First-principles data

| formula | symmetry | case | functional | remark | result | experiment |
|---|---|---|---|---|---|---|
| antiperovskite Mn$_{3}$GaC | Pm$\bar{3}$m, cubic | no spin | PBEsol | - | volume 10 Å³/atom | Mn3GaC (Pm-3m): volume 11.83 Å³/atom (diffraction) |
| Na$_{2}$HCl | R$\bar{3}$m, rhombohedral | -1% biaxial strain in the (10-10) plane | PBE | - | strain normal to the (10-10) plane 0.820 % | - |
| AlB$_{3}$Sb$_{4}$ | Pmm2, orthorhombic | - | LDA | - | volume 23 Å³/atom | - |
| BaAlSiH | P3m1, trigonal | - | PBEsol | without LO-TO splitting | highest zone-center phonon frequency 1234 cm-1 | - |
| PtPdSe$_{4}$ | P2$_{1}$/c, monoclinic | +2% biaxial strain in the (001) plane | rev-vdW-DF2 | doubtful | energy relative to the unstrained cell 5.453 meV/atom | - |
| Hf$_{2}$Ta$_{3}$C$_{5}$ | R$\bar{3}$m, rhombohedral | -1% biaxial strain in the (0001) plane | LDA | - | density of states within about 0.2 eV of the Fermi level 0.261 states/eV per atom | - |
| GaAlAs2 | P3m1 | - | GFN1-xTB (tight binding) | - | elastic constant C44 23.82 GPa; Poisson's ratio (Hill average) 0.293; Vickers hardness (empirical estimate) 4.442 GPa; longitudinal speed of sound in a polycrystal 4.735 km/s; transverse speed of sound in a polycrystal 2.560 km/s; elastic Debye temperature 300.0 K | - |
| HgZn5S4Se2 | Cm | +1.5% biaxial strain in the (001) plane | r2SCAN | - | volume 22 Å³/atom | - |
| Bi4S3Te3 | R3m | +1% uniaxial strain along [1-100] | PBE+D3(BJ) | - | energy relative to the unstrained cell 0.538 meV/atom; uniaxial stress, positive in tension 0.605 GPa | - |
| Zn$_{2}$PCl | P$\bar{4}$m2, tetragonal | - | SevenNet-0 (machine-learned potential) | - | volume 25 Å³/atom | - |
| CdAl$_{2}$Se$_{2}$Te$_{2}$ | C2, monoclinic | - | PBEsol | - | hole mass (harmonic mean over directions) 0.311 m_e; shear modulus (Hill average) 18.38 GPa; Young's modulus (Hill average) 46.65 GPa | - |
| Ge$_{3}$Sb$_{4}$ | Fd$\bar{3}$m, cubic | - | r2SCAN | - | lowest optical phonon at the zone centre (negative if imaginary) -39.01 cm⁻¹ | - |
| InGa$_{2}$N$_{3}$ | P6$_{3}$mc, hexagonal | +2% uniaxial strain along [11-20] | PBEsol | - | volume 13 Å³/atom | - |
| MnFeCo3Ni3 | P4mm | +2.25% biaxial strain in the (001) plane | PBEsol | - | volume 11 Å³/atom | - |
| cubic perovskite MgTiO$_{3}$ | - | - | TASK | doubtful | hole mass (harmonic mean over directions) 1.206 m_e | - |
| half-Heusler TaFeSb | - | +3% uniaxial strain along [110] | PBE | - | volume 18 Å³/atom | - |